Ag2HgGeSe2Te2 [Fmm2] (-1.5% [100] uniaxial strain) was studied in PBEsol, where its average volume per atom equals 28.4 Å3/atom.
In4Ge2TeS [I-4] was studied in r²SCAN+rVV10, where its average volume per atom equals 29.8 Å3/atom.
Within r²SCAN, B6O [R-3m] (at 4 GPa) is found to have an average volume per atom of 7.2 Å3/atom. When B6O (R-3m) at ambient pressure is measured, the volume is 7.34 Å³/atom (diffraction).
Within r²SCAN+D4, H3SBr [R3m] (+1.5% [1-100] uniaxial strain) is found to have an average volume per atom of 15.1 Å3/atom.
Sr2La2O2S3 [C2/m] was studied in vdW-DF, where its average volume per atom equals 26.5 Å3/atom.
ordered CdS0.2Se0.4Te0.4 [R3m] was studied in PBEsol (remark: doubtful), where its average volume per atom equals 23.6 Å3/atom.
Al4PAs3 [Amm2] was studied in SCAN+rVV10, where its average volume per atom equals 22.1 Å3/atom.
YTi3 [P6_3/mmc] was studied in HSE06, where its average volume per atom equals 20.7 Å3/atom.